Simulation summary

alpha-Si3N4, biaxially strained by -1.5% in the (11-20) plane; PET-OMAD-S (machine-learned potential); strain energy 6.688 meV per atom; direction-averaged in-plane stress σip (positive for tension) -6.808 GPa
PbSnSSe, 2D sheet, biaxial in-plane strain ε = +1.5%; GGA-PBE; calculated direct band gap 1.011 eV
hexagonal Li3Sb (P63/mmc); GGA-PBEsol; cell volume per atom 19 Å3/atom; vs measured: volume 19.88 Å³/atom (diffraction)
AlCu2Ni (F-43m, cubic), at 1.5 GPa; PET-MAD-S 1.6 (machine-learned potential) (remark: without LO-TO splitting); highest-frequency Γ mode without LO–TO splitting 323 cm⁻¹
GeTa2C2Sn (P3m1, trigonal), biaxially strained by -0.5% in the (0001) plane; MACE-MPA-0 (machine-learned potential); cell volume per atom 17 Å3/atom
TaTiGaO6 (P42nm, tetragonal); r²SCAN0; calculated energy band gap 4.5 eV
TiLa2CaO6 (P21/c, monoclinic); GGA-PBE (remark: doubtful); hole eff. mass (directional harmonic avg.) 3.156 m₀
diamond-cubic Ge (Fd-3m); r²SCAN; mass density 5.274 g/cm3; mean nearest-neighbour (NN) spacing 2.458 Å; unit-cell parameter a 5.677 Å; avg. NN distance at the Ge site (4 neighbors) 2.458 Å; vs measured: density 5.32 g/cm³ (α), a = 5.66 Å (diamond, 300 K)
γ-MoC (P-6m2), +0.5% uniaxial strain along [0001]; MACE-MPA-0 (machine-learned potential); frequency of the lowest Γ-point optical mode (negative values denote imaginary frequencies) 440.3 cm⁻¹
HfTaTi2Si4 (Pm); GGA-PBEsol; electronic density of states near the Fermi level (within about 0.2 eV) 0.450 states/eV per atom
alpha-VSO5 (P4/n, tetragonal), ferromagnetic; GGA-PBE (remark: doubtful: it includes the strain energy of another functional's geometry); E_f -1.7 eV/atom; vs measured: VSO5 (phase not stated): formation enthalpy -1309 kJ/mol, or -1.938 eV/atom (298 K)
RuPd3Pt2Si3 (Pm, monoclinic), -2.25% [100] uniaxial strain; GGA-PBEsol; electronic density of states near the Fermi level (within about 0.2 eV) 0.402 states/eV per atom; strain energy 2.863 meV per atom; applied uniaxial stress (σ > 0 for tension) -2.797 GPa
La2ScTiO6 (P4/mmm), at 6 GPa; GGA-PBE; relative volume change -3.327 %
MoRe2O9 (P4/mmm, tetragonal), using the W2MoO9 cell parameters; GGA-PBE; electronic density of states near the Fermi level (within about 0.4 eV) 0.181 states/eV per atom
HgMg5Te6 (Cm); PET-MAD-S 1.6 (machine-learned potential); E_f -0.9 eV/atom
NaCl-type BiY; CHGNet 0.3.0 (machine-learned potential); cell volume per atom 32 Å3/atom
Te (Pm-3m, cubic), biaxially strained by -3.6% in the (001) plane; GGA-PBEsol; cell volume per atom 30 Å3/atom; vs measured: unstrained Te (P3121): volume 34.00 Å³/atom (diffraction)
AlBN2 (P-6m2, hexagonal); DFT-LDA (remark: doubtful); hole eff. mass (directional harmonic avg.) 1.805 m₀
wurtzite InP (P63mc, hexagonal); GGA-PBE; calculated energy band gap 0.7 eV; vs measured: InP (P63mc): band gap 1.42 eV (nanostructure, 300 K, photoluminescence)
GeSiC2 (P3m1, trigonal); GGA-PBE; mass density 4.569 g/cm3; mean nearest-neighbour (NN) spacing 1.925 Å; unit-cell parameter a 3.172 Å; c-axis lattice parameter 10.40 Å; avg. NN distance at the Ge site (4 neighbors) 1.969 Å
AlGaN2 (P3m1, trigonal), +1.5% [1-100] uniaxial strain; GW (G0W0@PBE); calculated energy band gap 4.0 eV
Pt6CoNi (P4mm, tetragonal); GGA-PBE (remark: not the ground state); electronic density of states near the Fermi level (within about 0.4 eV) 1.425 states/eV per atom; highest spin moment of any atom 2.001 μ_B
W3Ni2 (Immm, orthorhombic); AM05; calculated energy band gap 0.0 eV
HfSnSiO6 (P2, monoclinic), -1.5% [010] uniaxial strain; GGA-PBEsol; electron effective mass 0.82 m₀
HfSi5Ge6 (P3m1, trigonal); GGA-PBEsol; cell volume per atom 22 Å3/atom
ZrTe2 (P-3m1), on the lattice of IrTe2; DFT-LDA; DOS at the Fermi level 0.377 states/eV per atom; average Fermi velocity 3.626 10⁵ m/s
W2Ta3C5 (C2/m, monoclinic); optB88-vdW (remark: doubtful: it includes the strain energy of another functional's geometry); E_f -0.3 eV/atom
GaAgSeTe (Cc, monoclinic), biaxially strained by +2.4% in the (001) plane; GGA-PBEsol; cell volume per atom 27 Å3/atom
Bi6Cd8NaCs (Pmmm, orthorhombic); PET-OMat-S (machine-learned potential); frequency of the lowest Γ-point optical mode (negative values denote imaginary frequencies) -51.85 cm⁻¹
ZnCdCl4, 2D sheet; GGA-PBEsol; ionisation energy 7.9 eV
YO (F-43m, cubic), biaxially strained by +2% in the (110) plane; CHGNet 0.3.0 (machine-learned potential); cell volume per atom 18 Å3/atom
SiSe2 (P63/mmc); r²SCAN+D3(BJ) (remark: doubtful: it relaxed to a cell whose proportions differ from the given one's by over 8%); cell volume per atom 21 Å3/atom; vs measured: SiSe2 (Ibam): volume 28.25 Å³/atom (diffraction)